Simulation summary

D022 Al₃Nb (I4/mmm)
functional: PET-OMat-S (machine-learned potential)
cell volume per atom: 16.0 Å³/atom

9R-SZn (R3m)
functional: LDA
cell volume per atom: 18.7 Å³/atom
experimental value: SZn (16-layer polytype, P63mc): volume 19.78 Å³/atom (diffraction)

Mg2Si (Fm-3m), at 1.5 GPa
functional: HSE
cell volume per atom: 20.6 Å³/atom
experimental value: Mg2Si (Fm-3m) at ambient pressure: volume 21.22 Å³/atom (diffraction)

trigonal ordered SnS₁.₅Te₀.₅ (P3̄m1), -0.5% biaxial strain in the (0001) plane
functional: rVV10
cell volume per atom: 26.1 Å³/atom

tetragonal Hf-Ir-Ga compound HfIr₂Ga (I4/mmm), -1.6% biaxial strain in the (001) plane
functional: HSE03+SOC
cell volume per atom: 15.3 Å³/atom

VS2 (Pa-3)
functional: HSE
cell volume per atom: 17.3 Å³/atom

In4Sn4Bi3Sb (P-43m)
functional: LDA
cell volume per atom: 31.6 Å³/atom

trigonal Cs₃F₂I (P3̄m1)
functional: HSE
cell volume per atom: 36.0 Å³/atom

tetragonal Co₅Al₄Ge (cobalt aluminum germanide) (P4/mmm)
functional: MACE-MPA-0 (machine-learned potential)
cell volume per atom: 11.6 Å³/atom

orthorhombic HfSn₃Zr₄C₂ (hafnium tin zirconium carbide) (Fmmm)
functional: GGA-PBEsol
cell volume per atom: 19.3 Å³/atom

monoclinic CGe₅Si₆ (C2)
functional: PET-OMAD-S (machine-learned potential)
cell volume per atom: 18.8 Å³/atom

orthorhombic Pt-Cu compound PtCu₂ (Cmcm)
functional: GGA-PBEsol
cell volume per atom: 12.7 Å³/atom